First-principles data

| Crystal | Symmetry | Case | Functional | Remark | Result | experiment |
|---|---|---|---|---|---|---|
| ZnLa2P2Te | P-6m2 | +0.75% biaxial strain in the (0001) plane | DFT (PBE) | without LO-TO splitting | top zone-centre optical mode 416 cm-1 | - |
| zincblende AlSb | - | (111) in-plane biaxial strain of +1.2% | PBE+D3(BJ) | - | electron effective mass 0.17 mₑ | unstrained AlSb (F-43m): electron mass 0.39 m_e (300 K) |
| I1 Ta2 | C2/m | - | DFT (PBE) | - | average DOS within approximately ±0.2 eV of the Fermi level 0.908 states/eV per atom; avg. Fermi velocity v_F 3.548 10⁵ m/s | - |
| Ca1 Mg1 Se8 Te2 | I4̄ | at a pressure of 8 GPa | DFT (PBEsol) | - | average DOS within approximately ±0.4 eV of the Fermi level 0.401 states/eV per atom | - |
| defect chalcopyrite CdGa₂Se₄ | - | under biaxial strain of +2% in the (110) plane, other dimensions fixed | DFT (PBEsol) | - | electron effective mass 0.13 mₑ | unstrained CdGa2Se4 (I-4): electron mass 0.14 m_e (single crystal, 13 K, analysis of measured exciton spectra) |
| Hf2Ti6CN3 | C2/m | -4.5% uniaxial strain along [100] | PET-MAD-S 1.6 (machine-learned potential) | - | mean atomic volume 13.3 A^3/atom | - |
| AsI3 | P-31m | - | PBE+D3(BJ) | - | bulk modulus 13 GPa | - |
| Nb1 O6 Pb2 Zr1 | P4/mmm | at a pressure of 5 GPa | DFT (PBEsol) | - | average DOS within approximately ±0.2 eV of the Fermi level 0.346 states/eV per atom | - |
| SrY2Si2 | P4mm | +1% uniaxial strain along [001] | DFT (PBE) | doubtful: the gap is so narrow that the bands may be crossed or inverted | computed band gap 0.02 eV | - |
| ordered Sn₀.₅Si₀.₅O₂ | I4₁md | - | DFT (PBEsol) | without LO-TO splitting | top zone-centre optical mode 855 cm-1 | - |
| ordered Cd₀.₅Zn₀.₅Te | P3m1 | (0001) in-plane biaxial strain of -1% | PET-MAD-S 1.6 (machine-learned potential) | - | lowest Γ-point phonon frequency excluding acoustic modes (imaginary reported as negative) 35.80 cm-1 | - |
| bct In | - | (001) in-plane biaxial strain of +3% | DFT (PBE) | - | average DOS within approximately ±0.2 eV of the Fermi level 0.493 states/eV per atom; avg. Fermi velocity v_F 13.71 10⁵ m/s | - |
| Se4 V1 Y1 | P6̄m2 | keeping the BiVSe₄ lattice | PBE+D3(BJ) | doubtful | N(E_F) 0.744 states/eV per atom | - |
| Ge6 Si5 Sn1 | Pmm2 | -1.5% uniaxial strain parallel to [010] | PBE0@PBE | - | computed lowest direct bandgap 1.480 eV | - |
| Mo2 Re1 S8 Ta1 | P2/m | - | r2SCAN+rVV10 | - | computed band gap 0.00 eV | - |
| Al4 Nb1 Ru5 | P4/m | - | DFT (PBEsol) | - | a 6.704 Å; c-axis length 3.039 Å; theoretical density 8.587 g/cm3; avg. NN distance r_NN 2.595 Å; minimum distance from Al to its nearest neighbors 2.586 Å; maximum first-shell bond length around aluminum 2.615 Å | - |
| ordered Ge₀.₂₅Si₀.₇₅O₂ | C2/m | - | DFT-LDA | doubtful: it includes the strain energy of another functional's geometry | heat of formation -2.88 eV per atom | - |
| Ba1 Ga2 Li2 | I4/mmm | - | DFT (PBEsol) | without LO-TO splitting | top zone-centre optical mode 316 cm-1 | - |
| rutile-type WO₂ | - | - | WC | - | mean atomic volume 11.0 A^3/atom | WO2 (P21/c): volume 11.09 Å³/atom (diffraction) |
| Br3 Fe1 | R3̄ | (0001) in-plane biaxial strain of +2.4% | rVV10 | - | largest local magnetic moment (spin contribution) 3.602 Bohr magnetons; E(ε) − E(0) 4.835 meV atom⁻¹; average in-plane stress (tensile positive) 1.158 GPa | unstrained Br3 Fe1 (R-3): ordered moment 4.9 μB (single crystal, for Fe, 4.8 K, single-crystal neutron diffraction) |
| Cu1 Mn1 Sb1 | I4̄m2 | +2% uniaxial strain parallel to [001] | DFT (PBEsol) | - | computed band gap 0.00 eV | unstrained Cu1 Mn1 Sb1 (F-43m): band gap 0 eV (a metal, no gap) |
| N5 Sc3 Y2 | I4/mmm | - | DFT (PBE) | - | heat of formation -2.05 eV per atom | - |
| As1 In2 N1 | R3m | under biaxial strain of +3% in the (112̄0) plane, other dimensions fixed | optB88-vdW | - | average DOS within approximately ±0.2 eV of the Fermi level 0.228 states/eV per atom | - |
| O6 Si2 Ti1 | C222 | - | PBE0 | - | computed lowest direct bandgap 6.667 eV | - |